Q: What does PET-OMAD-S (machine-learned potential) give for Ga5P2As3 (Imm2) (-2% uniaxial strain along [010])?
A: The strain-induced change in total energy is 2.983 meV per atom and the stress along the uniaxial loading direction (positive for tension) is -2.227 GPa.

Experimentally, KTa0.5Nb0.5O3 (alloy) at ambient pressure has a band gap of 3.6 eV.
Q: What does HSE06@PBE give for K2TaNbO6 (P4/mmm) (at 15 GPa)?
A: The calculated electronic band gap is 3.58 eV.

Task: estimate the DFT (PBE) result for Ni2ZnGe (Fm-3m) (at 1.5 GPa).
Answer: DOS near E_F (about ±0.2 eV) 0.515 states/eV per atom and ⟨v_F⟩ 5.963 10⁵ m/s

Task: estimate the r2SCAN meta-GGA result for BaPbZr2O6 (Pmm2) (+3% biaxial strain in the (001) plane) (remark: doubtful).
Answer: m_e* 0.80 mₑ

Task: estimate the HSE06@PBE result for K2SnGeCl6 (Pm).
Answer: calculated electronic band gap 3.87 eV

Q: What does DFT (PBEsol) give for Hg2Mg2S3Se (P3m1)?
A: The elastic stiffness coefficient c44 is 13.78 GPa, the Hill-averaged Poisson ratio is 0.372, the longitudinal sound velocity v_l (polycrystalline) is 3.821 km s⁻¹, the isotropic aggregate V_S is 1.726 km s⁻¹ and the θ_D from elastic constants is 198.6 K.

Q: What does r2SCAN+rVV10 give for VN (vanadium mononitride) (P63/mmc) (on the lattice of MoN)?
A: The DOS near E_F (about ±0.2 eV) is 0.415 states/eV per atom.

Q: What does PET-OMAD-S (machine-learned potential) give for NaLiSiH6 (F-43m) (+0.5% uniaxial strain along [111])?
A: The cell volume per atom is 9.6 Å3/atom.

Task: estimate the PBE+U result for Li2MnFeO4 (C2/c).
Answer: largest on-site spin moment 4.260 Bohr magnetons

Q: What does MACE-MPA-0 (machine-learned potential) give for TiHf2NbO8 (Cmmm)?
A: The lowest zone-center optical phonon frequency (negative if imaginary) is -48.89 cm-1.

Experiment gives unstrained NaFeO2 (Pna21) a volume of 13.60 Å³/atom (diffraction).
Q: What does SevenNet-0+D3(BJ) (machine-learned potential) give for NaFeO2 (sodium ferrite) (C2/m) (-0.5% biaxial strain in the (100) plane)?
A: The cell volume per atom is 10.7 Å3/atom.

As measured, BN (F-43m) has a band gap of 6.2 eV (zinc blende, soft x-ray emission spectroscopy).
Task: estimate the GW (G0W0 from PBE) result for zinc-blende boron nitride.
Answer: calculated electronic band gap 6.09 eV